Computed values

When orthorhombic In<sub>2</sub>CrF<sub>5</sub> (No. 63) is calculated with r²SCAN, the largest spin moment on one atom is 2.850 μB. We ran LDA on MnPS3 (C2/m) and found that its largest spin moment on one atom is 4.328 μB. Experiment gives it an ordered moment of 4.43 μB (monoclinic layered, antiferromagnetic, for Mn, neutron powder diffraction). When CrNbO4 (Cmmm) (+0.75% uniaxial strain along [010]) is calculated with r²SCAN, the largest spin moment on one atom is 2.840 μB. We ran PBE on orthorhombic Mn<sub>2</sub>Ir<sub>5</sub>GeP<sub>2</sub> (No. 55) and found that its largest spin moment on one atom is 3.860 μB. We ran PBE+U on cubic Eu<sub>4</sub>Ir<sub>7</sub>As<sub>6</sub> (No. 229) and found that its largest spin moment on one atom is 6.650 μB. When monoclinic CdMnSeTe (No. 8) (+0.75% uniaxial strain along [100]) is calculated with HSE06, the largest spin moment on one atom is 4.290 μB. We ran PBE+U on Sr₄RuCrO₈ (Cmmm) and found that its largest spin moment on one atom is 2.800 μB. We ran HSE06 on cubic AuInCr<sub>4</sub>Se<sub>8</sub> (No. 216) and found that its largest spin moment on one atom is 2.970 μB. When orthorhombic MgVO<sub>3</sub> (No. 63) is calculated with WC, the largest spin moment on one atom is 0.691 μB. When MnP-type FeP (+4.5% biaxial strain in the (001) plane) is calculated with r²SCAN, the largest spin moment on one atom is 1.517 μB, the energy relative to the unstrained cell is 42.17 meV/atom and the mean in-plane stress, positive in tension is 11.69 GPa. As measured, unstrained FeP (orthorhombic MnP-type, Pnma) has an ordered moment of 0.4 μB (for Fe, neutron powder diffraction). We ran PBE on cubic VNiAs (No. 216) (on the lattice of VNiSb) and found that its largest spin moment on one atom is 1.847 μB. We ran r2SCAN0 on monoclinic CrF<sub>2</sub> (No. 14) and found that its largest spin moment on one atom is 3.789 μB. As measured, CrF2 (P21/c) has an ordered moment of 3.96 μB (distorted rutile, for Cr).